Crystal	Space group	Method	Remark	ΔEf [eV/atom]	experiment
Ti₃Ru₂Al	P4/mmm, tetragonal	r2SCAN	-	-0.67	-
BaAg2S2	I4/mmm	PBEsol	-	-0.90	-
D022 vanadium trialuminide	I4/mmm, tetragonal	PW91	-	-0.29	formation enthalpy -111 kJ/mol (at 298 K, by calorimetry)
dipotassium tetrabromopalladate	P4/mmm, tetragonal	PBE	doubtful: it includes the strain energy of another functional's geometry	-1.26	formation enthalpy -908.8 kJ/mol, or -1.346 eV/atom